First-principles data

Formula & Symmetry & System & Method & Result & expt. \\
\hline
MoRhPd2 & R3m & - & r²SCAN & average net Bader charge per Mo atom 0.59 e; average net Bader charge per Rh atom -0.25 e; average net Bader charge per Pd atom -0.17 e & - \\
PdRbI2Br6 & #1 & - & r2SCAN+rVV10 & magnitude of ms(Pd) with SOC 0.41 μ_B & - \\
intermetallic Sc2Sn & #194 & 119Sn Mössbauer spectroscopy & r²SCAN & δIS (Sn, rel. to CaSnO3 or SnO2) 1.68 mm/s; tin quadrupole splitting Δ -0.22 mm/s; principal EFG component Vzz at the Sn site 2.65 ×10²¹ V/m²; tin electric field gradient (EFG) asymmetry parameter 0.00 & - \\
C15H22O2 & #5 & - & r2SCAN+rVV10 & average atomic basin volume of carbon from Bader analysis 9.0 Å3; average atomic basin volume of hydrogen from Bader analysis 6.4 Å3; average atomic basin volume of oxygen from Bader analysis 18.0 Å3 & - \\
bismuth tin telluride (Bi2SnTe4) & #166 & - & r2SCAN+rVV10 & calculated derivative of the smallest direct gap with respect to ln V 4.22 eV; hydrostatic bulk modulus 29.9 GPa & bulk modulus = 35 GPa (synchrotron powder XRD in a diamond anvil cell) \\
barium copper gallium silicide (Ba2Cu6GaSi) & #166 & - & r²SCAN & average volume per atom 19.4 A^3/atom & - \\
CoF3 (cobalt trifluoride) & #21 & - & r2SCAN+U shifted to the HSE06 gap & long-wavelength limit of the optical refractive index n∞ 1.63; electronic part of the relative permittivity (εel) 2.66; RI at 589 nm 1.68; birefringence in the long-wavelength limit 0.048; birefringence Δn at 589 nm 0.055; constringence 19 & CoF3 (R-3c): refractive index = 1.726 (at 589 nm, greatest principal value) \\
C6H18Cl4P2Si & #14 & - & r2SCAN+rVV10 & average volume per atom 10.8 A^3/atom & volume = 11.17 Å³/atom (120 K, diffraction) \\
intermetallic Fe15Co & #221 & - & r²SCAN & wavelength of the dip in R(λ) 390 nm; dip reflectivity R_dip 47 % & - \\
intermetallic CePt3Be2 & #191 & - & r²SCAN & heat of formation -1.00 eV per atom & - \\
titanium iridium silicide (Ti4Ir7Si6) & #229 & - & r²SCAN & modulus of rigidity 108 GPa; Young modulus 280 GPa; lateral contraction ratio ν 0.30; crystallographic density Dx 11.6 g/cm^3; hydrostatic bulk modulus 236 GPa; universal elastic anisotropy index 0.01 & - \\
Zr4CBi2N & #164 & - & r²SCAN & average volume per atom 18.5 A^3/atom & - \\